GFN1-xTB (tight binding) predicts that wurtzite BP (at 4 GPa) has an average volume per atom of 11.7 Å^3/atom. Experimentally, BP (F-43m) at ambient pressure has a volume of 11.77 Å³/atom (diffraction).